According to DFT (PBEsol), hexagonal titanium palladium germanide TiPdGe (space group P6̄2m) (+0.8% uniaxial strain along [0001]) has a density of states within about 0.2 eV of the Fermi energy of 0.559 states/eV per atom, a strain-induced change in total energy of 0.421 meV per atom and an applied uniaxial stress (σ > 0 for tension) of 0.891 GPa. At the r2SCAN+D3(BJ) level, tetragonal tungsten oxide WO₂ (space group I4₁/amd) (remark: doubtful) shows a density of states within about 0.2 eV of the Fermi energy of 0.272 states/eV per atom and a ΔE (vs. R3m phase) of 153.5 meV per atom. At the DFT (PBEsol) level, tetragonal Al₂PtRu₂IrMn₂ (space group P4̄m2) (on the lattice of Mn2IrCo2PtAl2) shows a density of states within about 0.2 eV of the Fermi energy of 0.601 states/eV per atom, a spin polarization near EF of 96.08 %, an arithmetic mean of the Voigt and Reuss shear moduli of 130.9 GPa, a modulus of elasticity (Hill average) of 342.9 GPa, a c11 of 511.5 GPa and a c12 of 141.2 GPa. At the LDA (VWN) level, rhombohedral intermetallic FeCo (space group R3̄m) shows a density of states within about 0.2 eV of the Fermi energy of 1.816 states/eV per atom, a ⟨vF⟩ of 2.502 10⁵ m/s, a spin polarization near EF of 15.22 % and a largest local magnetic moment (spin contribution) of 1.826 μB. Measurements on FeCo (Pm-3m) find an ordered moment of 2.8 μB (for Fe, ordered alloy, approximate, neutron diffraction and magnetization). According to WC, hexagonal tantalum copper phosphide Ta₆CuP₂ (space group P6̄2m) has a density of states within about 0.2 eV of the Fermi energy of 0.714 states/eV per atom. According to r2SCAN+rVV10, trigonal tantalum osmium silver oxide TaOsAgO₆ (space group P312) has a density of states within about 0.2 eV of the Fermi energy of 0.243 states/eV per atom, a spin polarization near EF of 99.81 % and a largest local magnetic moment (spin contribution) of 1.597 μB. At the hybrid DFT (HSE06) level, BaRhIrSn2 (space group I-4m2) (-1.2% biaxial strain in the (100) plane) shows a density of states within about 0.2 eV of the Fermi energy of 0.267 states/eV per atom, a strain-induced change in total energy of 2.782 meV per atom and an average in-plane stress (σxx + σyy)/2 (tensile > 0) of -1.573 GPa. According to DFT (r2SCAN), monoclinic intermetallic TiWAl₆ (space group C2/m) (+1% uniaxial strain along [100], other dimensions held) has a density of states within about 0.2 eV of the Fermi energy of 0.194 states/eV per atom, a strain-induced change in total energy of 1.301 meV per atom and an applied uniaxial stress (σ > 0 for tension) of 2.795 GPa. At the rMS-RPBEl level, hexagonal intermetallic SrAgSn (space group P6̄m2) shows a density of states within about 0.2 eV of the Fermi energy of 0.270 states/eV per atom. At the r2SCAN+rVV10 level, ZrTe3 (space group P21/m) shows a density of states within about 0.2 eV of the Fermi energy of 0.303 states/eV per atom. According to PBEsol+SOC, TiNi4Pt5 (space group P4/mmm) has a density of states within about 0.2 eV of the Fermi energy of 1.423 states/eV per atom, a largest local magnetic moment (spin contribution) of 0.583 μB and a highest atom-resolved orbital moment mL in absolute value of 0.069 μB. At the OFR2 level, B2 AlRu (+1.5% shear strain between [001] and [110]) shows a density of states within about 0.2 eV of the Fermi energy of 0.775 states/eV per atom, a ⟨vF⟩ of 5.655 10⁵ m/s, a strain-induced change in total energy of 1.264 meV per atom and a stress in shear of 2.067 GPa. According to rMGGAC, trigonal intermetallic Fe₂Al (space group P3̄m1) has a density of states within about 0.2 eV of the Fermi energy of 0.359 states/eV per atom, a ⟨vF⟩ of 6.056 10⁵ m/s, a spin polarization near EF of -4.23 % and a largest local magnetic moment (spin contribution) of 2.631 μB. At the DFT (PBEsol) level, orthorhombic Hg₃GeS₂Se₂ (space group Cmmm) (on the lattice of Pb3GeS2Se2) shows a density of states within about 0.2 eV of the Fermi energy of 0.389 states/eV per atom. At the rev-vdW-DF2 level, 1T-TiSe₂ (at 4 GPa, started as octahedral (1T)) shows a density of states within about 0.2 eV of the Fermi energy of 0.331 states/eV per atom, a ⟨vF⟩ of 4.313 10⁵ m/s and a relative enthalpy ΔH vs. the R3̄m polymorph of -77.70 meV per atom. At the hybrid DFT (HSE06) level, L12 Pt₃Co (+1% uniaxial strain along [001]) shows a density of states within about 0.2 eV of the Fermi energy of 0.447 states/eV per atom, a spin polarization near EF of 11.45 % and a largest local magnetic moment (spin contribution) of 2.425 μB. As measured, unstrained Pt3Co (Pm-3m) has an ordered moment of 1.64 μB (for Co, polarized neutron diffraction). According to DFT (PBEsol), ScGaGe (space group Cmcm) (on the lattice of ScSiGe) has a density of states within about 0.2 eV of the Fermi energy of 0.398 states/eV per atom, an arithmetic mean of the Voigt and Reuss shear moduli of 40.50 GPa, a modulus of elasticity (Hill average) of 107.2 GPa, a Poisson's ratio from the Hill-averaged bulk and shear moduli of 0.324, a polycrystalline longitudinal elastic wave velocity vl of 5.067 km/s and an isotropic aggregate VS of 2.588 km/s. According to LDA+SOC, TaRhAuZn (space group I-4m2) has a density of states within about 0.2 eV of the Fermi energy of 0.962 states/eV per atom and a ⟨vF⟩ of 2.219 10⁵ m/s. At the DFT (LDA) level, rhombohedral ZrTaCN (space group R3̄m) shows a density of states within about 0.2 eV of the Fermi energy of 0.298 states/eV per atom. At the HISS level, tetragonal intermetallic CeY₂In₃ (space group P4/mmm) shows a density of states within about 0.2 eV of the Fermi energy of 0.441 states/eV per atom, a spin polarization near EF of 10.24 % and a largest local magnetic moment (spin contribution) of 1.216 μB. According to DFT (LDA), orthorhombic intermetallic PtPdNiGa (space group Pmmm) has a density of states within about 0.2 eV of the Fermi energy of 0.994 states/eV per atom, a ⟨vF⟩ of 2.680 10⁵ m/s and a largest local magnetic moment (spin contribution) of 0.000 μB. According to mBEEF, orthorhombic intermetallic FeMn (space group Pmma) has a density of states within about 0.2 eV of the Fermi energy of 1.165 states/eV per atom and a ⟨vF⟩ of 3.001 10⁵ m/s. At the DFT (LDA) level, rhombohedral intermetallic Au₅Sn (space group R32) (+3% shear strain between [0001] and [1-100]) shows a density of states within about 0.2 eV of the Fermi energy of 0.286 states/eV per atom. At the r2SCAN+rVV10 level, orthorhombic CuO₂F (space group C222₁) (-3% biaxial strain in the (001) plane) shows a density of states within about 0.2 eV of the Fermi energy of 0.173 states/eV per atom.